crystal; symmetry; case; lab value; functional; calculated band gap [eV]
trigonal MoSSe; P-3m1, #164; P-3m1 ordering, 10% unlike pairs; MoSSe (Janus 1H monolayer, P3m1): optical gap = 1.75 eV (monolayer, 77 K, photoluminescence); PBE0@PBE; 1.67
tetragonal Ta3SbO10; P4mm, #99; 6 GPa; -; GGA-PBEsol; 1.68